DFT results

- ordered Ge0.2Si0.8C (#82): PET-OMAD-S+D3(BJ) (machine-learned potential) C44 218.6 GPa, VRH Poisson's ratio 0.187, Vickers hardness predicted by an empirical model 25.43 GPa, polycrystalline longitudinal sound velocity 10.60 km s⁻¹, aggregate shear-wave velocity V_S 6.577 km s⁻¹, elastic Debye temperature θ_D 987.4 K
- CoPt2Pd (P4/mmm): DFT (PBEsol) (remark: without LO-TO splitting) highest-frequency Γ mode without LO–TO splitting 257 1/cm
- Bi3In4S12Sb (#6): DFT (r2SCAN) formation energy per atom -0.61 eV/atom
- CoSn2Y (#63): DFT (r2SCAN) wavenumber of the lowest-lying optical phonon at the Brillouin zone centre (negative if imaginary) 72.51 1/cm
- CGe4Pb (#156), at the lattice parameters of SnGe4C: GAM N(E) within ~0.2 eV of E_F 0.202 states/eV per atom
- D022 MoNi3: EAM (force field) volume 11.9 Å³ per atom; vs measured: MoNi3 (Pmmn): volume = 11.90 Å³/atom (diffraction)
- Mg2Ga3AlO8 (R3m), -0.75% biaxial strain in the (0001) plane: PET-OMAD-S (machine-learned potential) direction-averaged lattice contribution to the thermal conductivity at 300 K 16.41 W/m·K, phonon thermal conductivity κ_ph in the plane normal to c at 300 K 15.37 W/m·K, lattice thermal conductivity in the c direction at 300 K 18.50 W/m·K, orientation-averaged phonon thermal conductivity at 300 K for isotopically pure material 16.61 W/m·K
- AlAu2CaMg (#119): PBEsol+D3 N(E) within ~0.2 eV of E_F 0.480 states/eV per atom
- Cu2NiSe2SiTe2 (#5): mBEEF computed band gap 0.00 eV
- AlCdInTe4 (#82), at the lattice parameters of ZnInAlTe4: DFT (PBEsol) (remark: without LO-TO splitting) highest-frequency Γ mode without LO–TO splitting 320 1/cm
- O6PtSrTe (#149): r²SCAN+D3(BJ) formation energy per atom -1.60 eV/atom
- H2HfTe (#166): rev-vdW-DF2 volume 14.9 Å³ per atom
- Ca3Nb2O8 (#12): vdW-DF-C09 (remark: doubtful: it relaxed to a cell whose proportions differ from the given one's by over 8%) volume 14.0 Å³ per atom
- ordered Ge0.5Sn0.5 (#51), at the lattice parameters of SiSn: sX-LDA computed band gap 0.00 eV
- ordered Mg0.5Cd0.5Se0.75Te0.25 (#8): DFT (PBEsol) formation energy per atom -0.76 eV/atom
- ordered SnS0.5Te0.5Se (#8): optPBE-vdW wavenumber of the lowest-lying optical phonon at the Brillouin zone centre (negative if imaginary) 45.70 1/cm